Calculated properties

Within vdW-DF-cx, a (11-20) slab of Al4C2Si [No. 166] (7.1-Å-thick slab) is found to have an ionization potential of 4.1 eV. Within HSE06@PBE, a (100) slab of rutile-type silicon(IV) oxide (12.7-Å-thick slab) is found to have an ionization potential of 10.0 eV. As measured, SiO2 (amorphous) has an ionisation energy of 9.4 eV. Within GGA-PBEsol, a slab model of the (110) surface of silicon(IV) sulfide (t ≈ 14 Å, outermost S atoms replaced with Te) is found to have an ionization potential of 5.8 eV. Within rev-vdW-DF2, a (10-10) slab of 2H-carborundum [No. 186] (H-terminated 5.3 Å slab) is found to have an ionization potential of 5.2 eV. The (010) surface of GaAl2As3 [Imm2] (6.0 Å film) was studied in PBE+D4, where its ionization potential equals 5.0 eV. Within GGA-PBEsol, a slab model of the (11-20) surface of lithium indium disulfide (≈8-Å-thick layer with the outermost S substituted by Te, indices in the ordered crystal's lattice basis) is found to have an ionization potential of 5.8 eV. Within LDA, a two-dimensional (2D) nanosheet of InGaS2 [No. 160] (3 layers thick) (remark: doubtful) is found to have an ionization potential of 6.4 eV. Within GGA-PBEsol, a (001) slab of titanium(IV) oxide-B (6.3-Å-thick slab) is found to have an ionization potential of 6.9 eV. As measured, TiO2 (P42/mnm) has an ionisation energy of 7.57 eV (single crystal, (001) face, UPS work function plus XPS valence-band edge). Within r²SCAN, a (010) slab of MgCd2C3N6 [No. 12] (15.5-Å-thick slab) is found to have an ionization potential of 5.1 eV. Within GGA-PBEsol, a slab model of the (11-20) surface of ZnSiCS (thickness t ≈ 8 Å (ordered-cell indices)) is found to have an ionization potential of 4.8 eV. A (110) film of GaSb (about 9 Å thick) was studied in HSE06@PBE, where its ionization potential equals 4.8 eV. A (100) slab of LiBiSeTe [No. 31] (8.9-Å-thick slab) was studied in LDA, where its ionization potential equals 5.1 eV. Within r²SCAN, a (11-20) slab of YAlInN3 [No. 156] (9.7-Å-thick slab) is found to have an ionization potential of 3.9 eV. Within r²SCAN+rVV10, a (010) slab of Hg3ZnSe2Te2 [No. 8] (8.7-Å-thick slab) is found to have an ionization potential of 5.4 eV. Within HSE06@PBE, a two-dimensional (2D) nanosheet of InGa3Se4 [No. 8] (2 layers thick) (remark: doubtful) is found to have an ionization potential of 6.0 eV. Within SCAN, a (11-20) slab of Al2PAs [No. 160] (9.9-Å-thick slab) is found to have an ionization potential of 5.8 eV.